* BiSc4Te3 [Cmmm]: r²SCAN+rVV10 compression modulus 68 GPa
* B-type Gd2O3: r²SCAN compression modulus 146 GPa [lab value: bulk modulus 114 GPa (powder, sonic resonance)]
* NaGdTiO4 [Pbcm]: r²SCAN compression modulus 118 GPa
* NbRhSb [F-43m]: r²SCAN compression modulus 164 GPa
* MgMnTiO4 [Imma]: r²SCAN compression modulus 156 GPa
* VFe6Ge [R-3m]: r²SCAN compression modulus 162 GPa
* NbMnGe [P-62m]: r²SCAN compression modulus 153 GPa
* Ca2Hf7O16 [R-3]: r²SCAN compression modulus 195 GPa
* BaY2NiO5 [Immm]: r²SCAN compression modulus 146 GPa
* Cs4ZnP2 [R-3m]: r²SCAN+U compression modulus 14 GPa
* CaCuV2O7 [P21/c]: r²SCAN+U compression modulus 29 GPa
* Sr2Pb2CuFeO6 [Pnc2]: r²SCAN+U compression modulus 83 GPa
* GdAgTe2 [P-421m]: r²SCAN compression modulus 43 GPa
* Ca3Al2P4 [C2/c]: r²SCAN compression modulus 62 GPa
* Li3Mn3Ti2O10 [P-1]: r²SCAN+U compression modulus 91 GPa
* Ta2As4O11 [P-1]: r²SCAN compression modulus 36 GPa
* Ba3Pd6Pb5 [Immm]: GGA-PBEsol compression modulus 63 GPa
* Cu2BeSiS4 [I-4]: r²SCAN+rVV10 compression modulus 97 GPa
* Pd3Te8 [R-3]: r²SCAN compression modulus 65 GPa
* Mo3Se4 [R-3]: r²SCAN compression modulus 31 GPa
* HoScOs [P-62m]: r²SCAN compression modulus 110 GPa
* Cd2SeS [I-42d]: r²SCAN+rVV10 compression modulus 58 GPa
* Ta5W [C2/m]: r²SCAN compression modulus 217 GPa
* cubic Na3PSe4: r²SCAN+rVV10 compression modulus 25 GPa